Compound; Space group; Case; Functional; Remark; Result; observed
tetragonal Pb3CdO4; P4mm, #99; 2D slab, 2 layers; PBE0@PBE; -; calculated energy band gap 3.21 eV; -
Al3Nb; -; (100) slab, about 8 Å thick, with Ga for the outermost Al; PBEsol; -; average DOS within approximately ±0.2 eV of the Fermi level 0.649 states/eV per atom; -
BaSrTi2O6; I4mm; -; optB88-vdW; -; volume 12.7 A^3/atom; -
gamma-InSe; R3m, #160; 2D slab, 2 layers; TPSS; -; ionisation energy 5.69 eV; -
(110) orthorhombic Co3FeB2 surface; Fmm2, #42; 7.3 Å film; r2SCAN; -; magnetic moment per atom 1.13 μ_B/atom; -
orthorhombic SbSI; Pnma, #62; neutral native S interstitial (S_i), 24-atom cell; HSE06@PBE; -; "calculated widest gap in the density of states around EF 1.694 eV; calculated E_gap (HOMO-LUMO) 1.694 eV"; undoped SbSI (paraelectric orthorhombic Pnma): band gap = 1.89 eV (single crystal, 300 K, optical absorption spectroscopy)
triclinic Hg3Zn3S4Se2; P1, #1; -; LDA; doubtful: the gap is so narrow that the bands may be crossed or inverted; calculated energy band gap 0.10 eV; -
rhombohedral ZnSiN2; R-3m, #166; -; RPBE; doubtful: it includes the strain energy of another functional's geometry; ΔEf -0.34 eV/atom; -
cubic Al3BN4; P-43m, #215; -; PBE+D3(BJ); -; E_mix (ref. BN and AlN, both F-43m) 213.2 meV per atom; -
Mg3NiC4; Immm; (010) surface, 6.5 Å film; PBE; -; average DOS within approximately ±0.2 eV of the Fermi level 0.400 states/eV per atom; -
hcp Mg; P63/mmc; Si substituting for Mg, 6.25% Si; PBEsol; -; average DOS within approximately ±0.4 eV of the Fermi level 0.394 states/eV per atom; -
orthorhombic GaInAl2Se4; I222, #23; -; r2SCAN; -; average distance d_avg from Al to the 4 nearest atoms 2.815 Å; -
ZnSe; -; (110) slab, about 8 Å thick; revTPSS; -; calculated energy band gap 2.17 eV; -
ScInSb4Se8Br2; -; sheet; HSE06; doubtful: it includes the strain energy of another functional's geometry; E_mix (reference: InSb2Se4Br and ScSb2Se4Br sheets of the same type) 6.305 meV per atom; -
trigonal WNbS3Se; P3m1, #156; neutral vacant S site (Va_S) (site 1 of 3), 24-atom cell; r2SCAN; doubtful; average DOS within approximately ±0.4 eV of the Fermi level 0.406 states/eV per atom; -
monoclinic SnGeTe2; Cm, #8; -; HSE06; -; calculated direct gap Eg,dir 0.462 eV; -
BiSnSbS4; -; neutral Bi antisite on the Sb site (Bi_Sb) in a sheet, 28-atom cell; LDA; doubtful; ionisation energy 5.97 eV; -
AlPb; C2/m; (100) surface, 10.6 Å film; PBE; -; workfunction 3.86 eV; -
MgZn3O4; P3m1; neutral O vacancy (site 4 of 4), 32-atom cell; LDA; -; "calculated widest gap in the density of states around EF 1.706 eV; calculated E_gap (HOMO-LUMO) 1.706 eV"; MgZn3O4 (alloy, P63mc): band gap = 3.83 eV (film, optical absorption)
rhombohedral Zn5Se4Te; R3m, #160; -; PBEsol; -; directionally averaged hole effective mass (harmonic mean) 0.275 m0; -
Pb; -; (001) slab, about 7 Å thick, with Sb for the outermost Pb; PBEsol; -; average DOS within approximately ±0.2 eV of the Fermi level 0.718 states/eV per atom; -
(0001) rhombohedral Sn2Li5 surface; R-3m, #166; 6.6 Å film; LDA; -; workfunction 2.74 eV; -
(11-20) rhombohedral CoCdTe2 surface; R3m, #160; 6.4 Å film; PBEsol; "not the ground state; doubtful"; magnetic moment per atom 0.64 μ_B/atom; -
(110) tetragonal AlInSc3N5 surface; I4mm, #107; 4.4 Å film; LDA; -; ionisation energy 4.04 eV; -